[PET-OMat-S (machine-learned potential)] β-beryllia, at 10 GPa: volume = 7.0 Å³/atom [expt.: BeO (P42/mnm) at ambient pressure: volume = 6.97 Å³/atom (diffraction)]
[HSE06] intermetallic Nb4Rh (space group I4/m, tetragonal): volume = 16.9 Å³/atom
[r2SCAN] indium tin sulfide (In2SnS) (space group R-3m, rhombohedral): volume = 25.3 Å³/atom
[r2SCAN] half-Heusler IrSbZr: volume = 21.1 Å³/atom